DFT results

Q: What does r2SCAN meta-GGA give for Mg7Se6Te [R3m]?
A: The atomic volume is 27.3 Å³ per atom.

Task: estimate the r2SCAN+rVV10 result for TaRuCo [P6_3/mmc] (pressurized to 3 GPa).
Answer: atomic volume 13.4 Å³ per atom

Q: What does r2SCAN meta-GGA give for ScAl2Si2 [P-3m1]?
A: The atomic volume is 18.4 Å³ per atom.

Task: estimate the MACE-MPA-0 (machine-learned potential) result for Nb4AgPd [Cmmm].
Answer: atomic volume 17.5 Å³ per atom

Q: What does r2SCAN meta-GGA give for Rb2PdTe2 [Immm]?
A: The atomic volume is 35.6 Å³ per atom.

Task: estimate the DFT-LDA result for NaYS2 [R-3m].
Answer: atomic volume 21.3 Å³ per atom
When it is measured, the volume is 22.49 Å³/atom (302 K, diffraction).

Task: estimate the HSE06 hybrid DFT result for Sr2NbO4 [I4/mmm] (pressurized to 20 GPa).
Answer: atomic volume 13.0 Å³ per atom

Q: What does HSE06 hybrid DFT give for TiAl2 [P6_3/mmc]?
A: The atomic volume is 15.7 Å³ per atom.
Experiment gives TiAl2 (Cmmm) a volume of 16.09 Å³/atom (diffraction).

Q: What does DFT-LDA give for Pb2TeSe4S2 [C2]?
A: The atomic volume is 24.1 Å³ per atom.

Task: estimate the GGA-PBEsol result for In4NSbPAs [Cm].
Answer: atomic volume 25.0 Å³ per atom

Task: estimate the HSE12s result for Ba2PtAu [Amm2].
Answer: atomic volume 32.2 Å³ per atom

Task: estimate the GGA-PBEsol result for TaNi6Al [P4/mmm].
Answer: atomic volume 11.4 Å³ per atom